Computed values

At the r2SCAN level, rhombohedral perovskite AlLaO3 (strained +1.5% in shear between [0001] and [11-20]) shows an average distance from each atom to its closest neighbor of 2.019 Å and a minimum first-shell coordination distance d_min of La of 2.504 Å.
At the SevenNet-0 (machine-learned potential) level, NbCaBa2Se6 (C2/m, no. 12) shows a heat of formation of -1.44 eV per atom.
According to PBEsol+DMFT, NiCoFeMn (I-4m2, no. 119) has a largest persistent d-electron local moment in the paramagnet of 1.971 Bohr magnetons and a highest instantaneous on-site magnetic moment of the d electrons of 2.709 Bohr magnetons.
At the PBEsol level, Ga3In5S8 (Pm, no. 6) shows a heat of formation of -0.55 eV per atom.
At the PBEsol level, ZnCo2Sc3 (P4/mmm, no. 123) (magnetic ordering: ferromagnetic) shows a density of states within about 0.4 eV of the Fermi energy of 0.611 states/eV per atom, a spin polarisation of the electronic states near the Fermi level of 5.63 % and a maximum local spin moment of 0.343 Bohr magnetons.
At the r2SCAN level, NbTi2CrN4 (R3m, no. 160) shows an a-axis length of 3.010 Å, a c lattice constant of 29.68 Å, a density of 6.346 g/cm^3 and an average distance from each atom to its closest neighbor of 2.110 Å.
According to PBEsol, PrTeCl (P4/nmm, no. 129) has a compression modulus of 61 GPa.
According to RS-DDH, C2N2Te2 (P2_12_12_1, no. 19) (at 2 GPa) has a calculated smallest valence-to-conduction band gap at the same k-point of 3.476 eV.
According to r2SCAN, In2SnS5 (P1) has a volume per atom of 29.8 Å³/atom.
According to r2SCAN, Pd5Pt2Co (I4/mmm, no. 139) (treated as non-magnetic) has a volume per atom of 14.5 Å³/atom.
At the optPBE-vdW level, Pd6NiSn (P4/mmm) (on the lattice of Pd6NiGa) shows a calculated energy band gap of 0.00 eV.
At the EAM (force field) level, AlCo2W (Fm-3m, no. 225) (remark: without LO-TO splitting) shows a highest Γ-point phonon frequency of 289 1/cm.
At the PET-OMAD-S (machine-learned potential) level, Pb3Mg2S3Se2 (Imm2, no. 44) (+1% equibiaxial strain in (001)) shows an elastic strain energy of 1.459 meV/atom and a direction-averaged in-plane stress σip (positive for tension) of 0.930 GPa.
At the r2SCAN level, MgAl2O4 (Cmcm) (+2.4% biaxial strain in the (001) plane) shows an a-axis length of 2.837 Å, a b of 9.378 Å, a c lattice constant of 9.255 Å, a density of 3.837 g/cm^3, an average distance from each atom to its closest neighbor of 1.911 Å and a minimum first-shell coordination distance d_min of Al of 1.835 Å. Experimentally, MgAl2O4 (Cmcm) has a = 2.79, b = 9.213, c = 9.397 Å (single crystal, single-crystal X-ray diffraction, on the paper's own axes). Experimentally, unstrained MgAl2O4 (spinel, Fd-3m) has a density of 3.59 g/cm³ (specific gravity).
According to MS2, Al7P6Sb (Cm, no. 8) has a volume per atom of 21.5 Å³/atom.
According to PBEsol, MoRu3Ni2 (Amm2) (+1% uniaxial strain along [100]) has a calculated energy band gap of 0.00 eV.
According to PBEsol, cubic TaPb2ScO6 (at 3 GPa) has an average electron effective mass of 0.26 m_0.
At the optB88-vdW level, Al2Ti5C3 MAX phase (-1% equibiaxial strain in (11-20)) shows a density of states within about 0.2 eV of the Fermi energy of 0.337 states/eV per atom.
At the HSE06+D3(BJ) level, Nb2Se (P4/nmm) (+1% biaxial strain in the (001) plane) shows a volume per atom of 17.5 Å³/atom. In experiments on unstrained Nb2Se (C2/m), the volume is 18.51 Å³/atom (diffraction).
At the r2SCAN level, MgCdSe2 (Amm2) (+0.5% biaxial strain in the (100) plane) shows a volume per atom of 29.0 Å³/atom.
At the PBEsol level, TaLiO3 (Cmcm, no. 63) (remark: without LO-TO splitting) shows a highest Γ-point phonon frequency of 878 1/cm.
According to r2SCAN-L, Pd6MnTa (P4/mmm, no. 123) (at 5 GPa) has a total magnetic moment per atom of 0.57 μB/atom.
At the PET-OMat-S+D3(BJ) (machine-learned potential) level, C6H5ClN2 (P-1) (at 2 GPa) shows a lowest zone-center optical phonon frequency (negative if imaginary) of 19.42 1/cm.
At the r2SCAN+rVV10 level, InCuAl2O5 (P3m1, no. 156) shows a density of 5.514 g/cm^3, an average distance from each atom to its closest neighbor of 2.004 Å, an a-axis length of 2.989 Å, a c lattice constant of 12.16 Å and a mean Al-site bond distance (CN = 3) of 1.834 Å.
At the r2SCAN+D3(BJ) level, C6H8O2 (C2/c, no. 15) (at 2 GPa) (remark: doubtful: two programs disagree under rVV10) shows a dilatation ΔV/V of -11.07 %.
At the PBEsol level, PbTe (Pm-3m, no. 221) shows a density of states within about 0.2 eV of the Fermi energy of 0.638 states/eV per atom and an average band velocity magnitude at EF of 6.854 10⁵ m/s.
At the SevenNet-0 (machine-learned potential) level, PtCuF6 (P-1, no. 2) (remark: doubtful) shows a volume per atom of 13.0 Å³/atom. In experiments on it, the volume is 12.28 Å³/atom (diffraction).
At the r2SCAN level, a nanosheet of ZrHf4Se10 (+3% in-plane biaxial strain) shows an average distance from each atom to its closest neighbor of 2.701 Å, a separation of the outermost nuclei along the surface normal of 3.010 Å, a minimum first-shell coordination distance d_min of Zr of 2.723 Å and a longest Zr bond length in the first coordination shell of 2.723 Å.
According to PBEsol, V2ZrC (Cmcm, no. 63) (+1.2% equibiaxial strain in (010)) has a volume per atom of 12.7 Å³/atom.
According to MACE-MPA-0 (machine-learned potential), Pb2FeSeTe2 (C2/m, no. 12) (remark: doubtful: the cells may differ in a second way, such as a distortion that only some of them made, so their differences needn't come from the stated change) has a volume per atom of 29.5 Å³/atom.
At the PET-OMat-S (machine-learned potential) level, NiV (P4/mmm, no. 123) shows a GH of 86.92 GPa, an E_Hill of 226.8 GPa, an elastic constant C11 of 357.9 GPa, an elastic constant C12 of 95.63 GPa, an elastic constant C13 of 123.4 GPa and an elastic constant C33 of 339.6 GPa.
According to HSE06+BSE, Mg2As2O7 (C2/m) (on the lattice of Mg2Ta2O7) has a binding energy E_bind of the lowest momentum-direct exciton of 1.015 eV, a lowest optically allowed excitonic transition energy of 3.289 eV, a strong-absorption edge at α = 10 × 10⁴ cm⁻¹ of 3.203 eV, a R(589 nm) of 9.135 % and a 589 nm refractive index of 1.866.